Simulation summary

| compound | space group | observed | theory | volume [A^3/atom] |
|---|---|---|---|---|
| Hf₃Al₃C | Fd-3m, No. 227 | - | DFT-r2SCAN | 16.4 |
| Sm2O2Te | I4/mmm | volume = 20.23 Å³/atom (diffraction) | r2SCAN+rVV10 | 20.1 |
| Sc₅Hf₅Ge₆ | Amm2, No. 38 | - | r2SCAN+rVV10 | 19.4 |
| α-NbO(PO₄) | - | volume = 11.97 Å³/atom (298 K, diffraction) | DFT-r2SCAN | 12.1 |
| Mg2Ag6In | I4/mmm | - | DFT-r2SCAN | 18.1 |
| HgGa₄Sb₄Te | Cm, No. 8 | - | r2SCAN+rVV10 | 29.6 |
| ZrPtZn | Pnma, No. 62 | - | DFT-r2SCAN | 17.4 |
| LaSbOTe₂ | P4/nmm, No. 129 | - | optB86b-vdW | 28.0 |
| Fe₂CoAl₈ | C2/m, No. 12 | - | DFT-r2SCAN | 14.3 |
| Y₅Ta₂O₁₂ | C2/m, No. 12 | - | DFT-r2SCAN | 13.4 |
| TaCo₆Al₅ | Cmmm, No. 65 | - | DFT-r2SCAN | 12.0 |
| Ca₇PbHf₁₂O₃₂ | Cm, No. 8 | - | DFT-r2SCAN | 14.2 |
| Bi2AsTe | R-3m | - | r2SCAN+rVV10 | 29.6 |
| Tl₂PbBi | P4mm, No. 99 | - | DFT-r2SCAN | 31.9 |
| InAl3P4 | P-43m | - | DFT-HSE06 | 21.7 |
| Mn₃WO₆ | R-3, No. 148 | volume = 11.96 Å³/atom (diffraction) | DFT-r2SCAN | 11.7 |
| NdVO₄ | I4₁/amd, No. 141 | volume = 14.39 Å³/atom (diffraction) | r2SCAN+rVV10 | 14.4 |
| Sc₅As₂Se | Pnma, No. 62 | - | r2SCAN+rVV10 | 19.4 |
| V₄SiSe₄S₄ | F-43m, No. 216 | - | r2SCAN+rVV10 | 19.3 |
| SrPdGa₃ | Cmcm, No. 63 | - | DFT (LDA) | 19.0 |
| YNiSn | Pnma, No. 62 | volume = 20.30 Å³/atom (diffraction) | DFT-r2SCAN | 20.3 |
| Fe₁₃Pt₃ | Pm-3m, No. 221 | - | DFT-r2SCAN | 12.7 |
| La2Pd3Al2 | Cmcm | - | DFT-r2SCAN | 21.4 |
| TaNi₃ | Pmmn, No. 59 | volume = 12.34 Å³/atom (diffraction) | DFT-r2SCAN | 12.1 |
| AgCuInGaTe4 | I-4 | - | r2SCAN+rVV10 | 30.0 |
| Ni₆SiS₂ | I-4m2, No. 119 | - | DFT-r2SCAN | 12.1 |
| Bi₂MnTe₄ | R-3m, No. 166 | volume = 31.69 Å³/atom (diffraction) | r2SCAN+rVV10 | 31.9 |
| BiTeI | P3m1, No. 156 | - | HSE06+D3 | 35.6 |
| CaAl2Sb2O7 | R32 | - | r2SCAN+rVV10 | 14.9 |
| KZnPO4 | P21 | KZnPO4 (Pna21): volume = 15.30 Å³/atom (diffraction) | DFT-r2SCAN | 14.3 |
| ScHf₂B₆ | P6/mmm, No. 191 | - | DFT-r2SCAN | 9.9 |
| HfAu₂ | I4/mmm, No. 139 | - | DFT-PBEsol | 18.0 |